DFT results

HSE06 hybrid DFT predicts that Ge2SiAs [R-3m] has a calculated least direct gap of 0.63 eV. HSEsol predicts that TlPbMn2SeBr5 [Amm2] has a calculated least direct gap of 3.55 eV, a density of 6.07 g/cm³ and an energy above competing phases of 18 meV/atom. HSE06 hybrid DFT predicts that Ge$_{2}$SeS [R3m] has a calculated least direct gap of 0.73 eV. Experiment gives Ge2SeS (alloy, Pnma) a smallest direct gap of 1.38 eV (polarised absorption and photoreflectance). HSE06 hybrid DFT predicts that Ag$_{3}$Cu$_{3}$P$_{2}$S$_{8}$ [P1] has a calculated least direct gap of 2.50 eV. Experiment gives Ag1.5Cu1.5PS4 (alloy, Pmn21) a band gap of 2.37 eV (diffuse reflectance). r2SCAN+U predicts that CaNb$_{2}$O$_{6}$ [P-3] has a calculated least direct gap of 4.31 eV and a calculated band gap with spin-orbit coupling of 4.31 eV. r2SCAN meta-GGA gives Ba$_{2}$BiAlTe$_{2}$Se$_{3}$ [Pnma] a calculated least direct gap of 2.09 eV. HSE06 hybrid DFT gives KTlIn2Te4 [I422] a calculated least direct gap of 2.03 eV. HSE06 hybrid DFT gives CsGaP [Immm] a calculated least direct gap of 0.55 eV. HSE06 hybrid DFT gives NaCoGe$_{2}$O$_{6}$ [C2/m] a calculated least direct gap of 4.93 eV. r2SCAN+rVV10 gives GeTe [P6$_{3}$mc] a calculated least direct gap of 0.95 eV. r2SCAN meta-GGA predicts that AcRhO$_{3}$ [Pnma] has a calculated least direct gap of 0.77 eV. HSE06 hybrid DFT gives HgTaO$_{3}$ [P4$_{1}$2$_{1}$2] a calculated least direct gap of 4.07 eV. r2SCANh predicts that CdZnSb$_{3}$As [P4$_{1}$] has a calculated least direct gap of 1.24 eV, a density of 5.51 g/cm³ and an energy above competing phases of 33 meV/atom. HSE06 hybrid DFT predicts that K$_{3}$CuMg$_{2}$Si$_{2}$O$_{8}$ [Pca2$_{1}$] has a calculated least direct gap of 3.73 eV. HSE06 hybrid DFT predicts that ZnHfO3 [R-3c] has a calculated least direct gap of 5.31 eV. r2SCAN+U predicts that K2Co2(SO4)3 [P21] has a calculated least direct gap of 3.56 eV. HSE06 hybrid DFT gives InTaN2 [I-42d] a calculated least direct gap of 1.83 eV. HSE06 hybrid DFT gives AgZn$_{2}$InTe$_{4}$ [I-4] a calculated least direct gap of 1.34 eV. r2SCAN meta-GGA predicts that Pb3Ta4O13 [R3m] has a calculated least direct gap of 3.53 eV. HSE06 hybrid DFT gives LiBa$_{2}$Mg$_{2}$Ga$_{5}$N$_{8}$ [P2/m] a calculated least direct gap of 2.64 eV. HSE06 hybrid DFT predicts that As$_{2}$S$_{3}$ [P6$_{3}$] has a calculated least direct gap of 2.53 eV. Experimentally, As2S3 (phase not stated) has a smallest direct gap of 2.9 eV (single crystal, 10 K, strong direct-transition edge, optical absorption). HSE06 hybrid DFT gives cristobalite-type PON [I2$_{1}$2$_{1}$2$_{1}$] a calculated least direct gap of 7.22 eV and a density of 2.67 g/cm³. HSE06 hybrid DFT predicts that SiPF$_{7}$ [Pmn2$_{1}$] has a calculated least direct gap of 7.83 eV. HSE06 hybrid DFT predicts that KGe2AsTe [P42] has a calculated least direct gap of 0.98 eV. r2SCAN+U predicts that FeGaF6 [R-3] has a calculated least direct gap of 3.97 eV and a calculated band gap with spin-orbit coupling of 3.91 eV. HSE06 hybrid DFT predicts that NaNdF4 [P3] (remark: 4f levels left out) has a calculated least direct gap of 9.66 eV and a calculated band gap with spin-orbit coupling of 9.63 eV. r2SCANh gives Sc$_{2}$WO$_{6}$ [P2/c] a calculated least direct gap of 4.51 eV, a calculated band gap with spin-orbit coupling of 4.44 eV, a density of 6.31 g/cm³ and an energy above competing phases of 6 meV/atom. HSEsol predicts that CaI2Cl4 [Imma] has a calculated least direct gap of 2.34 eV, a calculated band gap with spin-orbit coupling of 2.20 eV, a density of 2.96 g/cm³ and an energy above competing phases of 75 meV/atom. HSE06+D3 predicts that PF$_{3}$ [R3m] has a calculated least direct gap of 7.47 eV, a density of 1.38 g/cm³ and an energy above competing phases of 45 meV/atom. HSE06+D3 predicts that CuAsTe$_{2}$ [Pnma] has a calculated least direct gap of 0.93 eV, a density of 6.51 g/cm³ and an energy above competing phases of 56 meV/atom. r2SCAN meta-GGA predicts that KNaPtTe [Pmmn] has a calculated least direct gap of 0.42 eV and a calculated band gap with spin-orbit coupling of 0.20 eV. HSE06 hybrid DFT predicts that Ba3LaLu2ScO9 [R3] has a calculated least direct gap of 4.62 eV.